* BaPb2MgO in P4/mmm: DFT-PBEsol elastic tensor component C33 126.5 GPa, elastic tensor component C44 14.30 GPa, VRH Poisson's ratio 0.294, longitudinal wave velocity of the polycrystalline aggregate 3.236 km s⁻¹, transverse sound velocity v_t of the polycrystalline aggregate 1.748 km s⁻¹, elastic-constant Debye temperature T_D 195.0 K
* CsRbLi2Hg2Se4 in Cmm2, on the lattice of CsRbLi2Hg2Te4: DFT-r2SCAN mean nearest-neighbor separation 2.787 Å, avg. NN distance at the Se site (3 neighbors) 2.654 Å
* intermetallic HfNbMo2 in Pm, on the lattice of TiNbMo2: DFT-r2SCAN mean nearest-neighbor separation 2.691 Å, avg. NN distance at the Hf site (14 neighbors) 2.955 Å
* ZnPbP2 (zinc lead phosphide) in P-4m2, on the lattice of ZnSnP2: DFT-r2SCAN computed VBM–CBM gap 0.00 eV
* Zr3Ti6CN2 in C2/m: DFT-PBEsol N(E) within ~0.4 eV of E_F 0.718 states/eV per atom
* SnSTe in R-3m: PBEsol+SOC N(E) within ~0.2 eV of E_F 0.314 states/eV per atom
* Li2BaSnO4 (lithium barium tin oxide) in I-42m: DFT-r2SCAN mean atomic volume 14.0 A^3/atom
* BiAlO3 in Cm: DFT-PBEsol (remark: without LO-TO splitting) highest phonon wavenumber at q = 0 (without LO–TO splitting) 671 cm⁻¹
* BaSrMg2SiGe in Imm2: PET-OMat-S (machine-learned potential) shear modulus (VRH average) 26.43 GPa, aggregate Young's modulus Y (VRH) 63.48 GPa, Γ-point frequency of the computational cell's topmost phonon branch 275.0 cm⁻¹, mixing energy relative to BaSrMg2Si2 and BaSrMg2Ge2 in the P4mm structure 0.644 meV/atom, VRH Poisson's ratio 0.201, longitudinal wave velocity of the polycrystalline aggregate 4.350 km s⁻¹
* ilmenite-type magnesium metagermanate in R-3: PBEsol+D3(BJ) computed minimum direct band gap 3.806 eV; vs experimental value: MgGeO3 (Pbca): optical gap = 5.68 eV (polycrystal, 295 K, diffuse reflectance)
* Ba2ScAuO4 in P4/mmm: DFT (LDA) (remark: without LO-TO splitting) highest phonon wavenumber at q = 0 (without LO–TO splitting) 713 cm⁻¹
* FrBiBr6 (francium bismuth bromide) in R-3, +2.25% biaxial strain in the (11-20) plane: PET-MAD-S 1.6 (machine-learned potential) energy relative to the unstrained structure 1.113 meV/atom, mean in-plane stress (negative in compression) 0.211 GPa
* Zr2CoSi2 (zirconium cobalt silicide) in C2/m, +1.6% uniaxial strain along [010]: DFT-r2SCAN lattice parameter along the a axis 9.859 Å, unit cell dimension b 3.932 Å, unit-cell parameter c 9.405 Å, mass density 6.179 g/cm3, mean nearest-neighbor separation 2.469 Å, shortest Co–X distance (X in the first shell) 2.270 Å
* TiRh2Li in P4/mmm: DFT-r2SCAN basal-plane ρλ 11.30 10⁻¹⁶ Ω m²
* intermetallic Ni2Cu2Al in I4/mmm, +1% biaxial strain in the (001) plane: DFT-HSE06 (remark: doubtful: it relaxed to a cell whose proportions differ from the given one's by over 8%) mean atomic volume 11.6 A^3/atom
* intermetallic Y3ScIr4 in P4/mmm: LDA (VWN) N(E) within ~0.2 eV of E_F 0.341 states/eV per atom